Crystal, Space group, Case, Functional, Remark, Result, experimental value
trigonal ordered In₀.₅Ga₀.₅P, P3m1, at a pressure of 0.5 GPa, PBEsol, -, a-axis length 3.976 angstrom; lattice constant c 6.581 angstrom; density 4.542 g cm⁻³; average distance from each atom to its closest neighbor 2.400 angstrom; minimum first-shell coordination distance d_min of In 2.488 angstrom; longest In–neighbour distance in the first coordination sphere 2.539 angstrom, -
L12 Rh₃Ta, -, -, r²SCAN, -, a-axis length 3.864 angstrom; density 14.10 g cm⁻³; average distance from each atom to its closest neighbor 2.732 angstrom; minimum first-shell coordination distance d_min of Rh 2.732 angstrom; longest Rh–neighbour distance in the first coordination sphere 2.732 angstrom, a = 3.86 Å (diffraction)
triclinic AsCdGe₂MgP₃, P1, -, r²SCAN, -, a-axis length 5.788 angstrom; unit-cell parameter b 5.833 angstrom; lattice constant c 6.779 angstrom; density 4.082 g cm⁻³; average distance from each atom to its closest neighbor 2.400 angstrom; minimum first-shell coordination distance d_min of As 2.425 angstrom, -
orthorhombic MnNi₄Pt, Cmmm, uniaxial strain ∥ [100]: +1.5%, r²SCAN, -, a-axis length 3.694 angstrom; unit-cell parameter b 10.66 angstrom; lattice constant c 3.642 angstrom; density 11.22 g cm⁻³; average distance from each atom to its closest neighbor 2.493 angstrom; minimum first-shell coordination distance d_min of Pt 2.592 angstrom, -
rock-salt CCr, -, -, r²SCAN, -, a-axis length 4.136 angstrom; density 6.008 g cm⁻³; average distance from each atom to its closest neighbor 2.068 angstrom; Cr–neighbour distance averaged over the 6 closest atoms 2.068 angstrom, a = 4.03 Å (NaCl type)
rhombohedral ordered SrS₀.₅Se₀.₅, R3m, -, HSE06, -, a-axis length 4.272 angstrom; lattice constant c 22.31 angstrom; density 4.045 g cm⁻³; average distance from each atom to its closest neighbor 3.056 angstrom, -
orthorhombic AlAu₄Ca₂GaMg₂, C222, -3% (010) biaxial strain, r²SCAN, -, a-axis length 5.745 angstrom; unit-cell parameter b 12.43 angstrom; lattice constant c 5.744 angstrom; density 8.206 g cm⁻³; average distance from each atom to its closest neighbor 2.743 angstrom; minimum first-shell coordination distance d_min of Al 2.620 angstrom, -
pseudobrookite O₅Sc₂Ti, -, -, r²SCAN, -, a-axis length 3.872 angstrom; unit-cell parameter b 10.26 angstrom; lattice constant c 10.06 angstrom; density 3.620 g cm⁻³; average distance from each atom to its closest neighbor 1.968 angstrom, -
hexagonal BaMgOPo, P6₃mc, +1% (0001) biaxial strain, HSE06, -, a-axis length 4.493 angstrom; lattice constant c 13.20 angstrom; density 5.564 g cm⁻³; average distance from each atom to its closest neighbor 2.336 angstrom; minimum first-shell coordination distance d_min of O 1.890 angstrom; longest O–neighbour distance in the first coordination sphere 1.890 angstrom, -
tetragonal ordered Rb₂S₀.₅Se₀.₅, P4/mmm, -, r²SCAN, -, a-axis length 5.589 angstrom; lattice constant c 7.920 angstrom; density 3.040 g cm⁻³; average distance from each atom to its closest neighbor 3.404 angstrom, -
orthorhombic Ag₃AuLa₂Si₄, C222, -, r²SCAN, -, a-axis length 6.123 angstrom; unit-cell parameter b 10.55 angstrom; lattice constant c 6.097 angstrom; density 7.681 g cm⁻³; average distance from each atom to its closest neighbor 2.632 angstrom; minimum first-shell coordination distance d_min of Au 2.595 angstrom, -
hexagonal CsLuO₂, P6₃/mmc, -, PBEsol, -, a-axis length 3.436 angstrom; lattice constant c 13.44 angstrom; density 8.211 g cm⁻³; average distance from each atom to its closest neighbor 2.454 angstrom, CsLuO2 (phase not stated): density = 7.8 g/cm³
orthorhombic P₂W, Cmc2₁, -, r²SCAN, -, a-axis length 3.183 angstrom; unit-cell parameter b 11.17 angstrom; lattice constant c 4.991 angstrom; density 9.201 g cm⁻³; average distance from each atom to its closest neighbor 2.267 angstrom; minimum first-shell coordination distance d_min of W 2.485 angstrom, "a = 3.168, b = 11.165, c = 4.975 Å (295 K, X-ray diffraction, on the paper's own axes), density = 9.17 g/cm³ (MoP2 type)"
InGa3Te3S, P3m1, -1% biaxial strain in the (0001) plane, r²SCAN+D3(BJ), -, a-axis length 3.987 angstrom; lattice constant c 16.88 angstrom; density 5.280 g cm⁻³; average distance from each atom to its closest neighbor 2.559 angstrom; minimum first-shell coordination distance d_min of S 2.550 angstrom; longest S–neighbour distance in the first coordination sphere 2.550 angstrom, -
beta-AgAlO₂, -, -2.4% (001) biaxial strain, r²SCAN, -, a-axis length 5.264 angstrom; unit-cell parameter b 6.803 angstrom; lattice constant c 5.544 angstrom; density 5.582 g cm⁻³; average distance from each atom to its closest neighbor 1.897 angstrom; minimum first-shell coordination distance d_min of O 1.752 angstrom, "AgAlO2 (Pna21): a = 5.431, b = 6.98, c = 5.375 Å (diffraction, on the paper's own axes)"
1T-NbTe₂, P-3m1, -, r²SCAN+D3(BJ), -, a-axis length 3.688 angstrom; lattice constant c 6.851 angstrom; density 7.162 g cm⁻³; average distance from each atom to its closest neighbor 2.796 angstrom; minimum first-shell coordination distance d_min of Te 2.796 angstrom; longest Te–neighbour distance in the first coordination sphere 2.796 angstrom, NbTe2 (C2/m): density = 7.6 g/cm³; NbTe2 (P-3m1): a = 3.66 Å (nanostructure)
triclinic Cs₂H₂SSe, P1, -, PBEsol, -, a-axis length 4.891 angstrom; unit-cell parameter b 5.377 angstrom; lattice constant c 7.252 angstrom; density 3.391 g cm⁻³; average distance from each atom to its closest neighbor 2.012 angstrom; ⟨d_NN⟩ for S 1.359 angstrom, -
cubic CdCl₆Cs₂Sr, Fm-3m, -, r²SCAN, -, a-axis length 10.91 angstrom; density 3.471 g cm⁻³; average distance from each atom to its closest neighbor 2.890 angstrom, -
orthorhombic AgLa₂Si, Pmmm, -, r²SCAN, -, a-axis length 3.549 angstrom; unit-cell parameter b 3.964 angstrom; lattice constant c 7.540 angstrom; density 6.478 g cm⁻³; average distance from each atom to its closest neighbor 3.221 angstrom, -
orthorhombic AuPtRuV, Pmmm, -1.5% (100) biaxial strain, r²SCAN, doubtful, a-axis length 3.880 angstrom; unit-cell parameter b 3.811 angstrom; lattice constant c 3.986 angstrom; density 15.33 g cm⁻³; average distance from each atom to its closest neighbor 2.719 angstrom; minimum first-shell coordination distance d_min of V 2.719 angstrom, -
monoclinic InRb₂S₄Sc, P2/m, -, r²SCAN, -, a-axis length 6.782 angstrom; unit-cell parameter b 3.876 angstrom; lattice constant c 7.934 angstrom; density 3.817 g cm⁻³; average distance from each atom to its closest neighbor 2.798 angstrom; conventional-cell β 106.8 degrees, -
tetragonal CoLaSi₃, I4mm, -, r²SCAN, -, a-axis length 4.168 angstrom; lattice constant c 9.642 angstrom; density 5.594 g cm⁻³; average distance from each atom to its closest neighbor 2.439 angstrom, -
full-Heusler Ru₂SiV, -, at a pressure of 7.5 GPa, r²SCAN, not the ground state, a-axis length 5.849 angstrom; density 9.333 g cm⁻³; average distance from each atom to its closest neighbor 2.533 angstrom; minimum first-shell coordination distance d_min of V 2.533 angstrom; longest V–neighbour distance in the first coordination sphere 2.533 angstrom; relative change in volume ΔV/V_0 -2.519 %, -
cubic AlAuLiY, F-43m, -, r²SCAN, -, a-axis length 6.658 angstrom; density 7.197 g cm⁻³; average distance from each atom to its closest neighbor 2.883 angstrom, -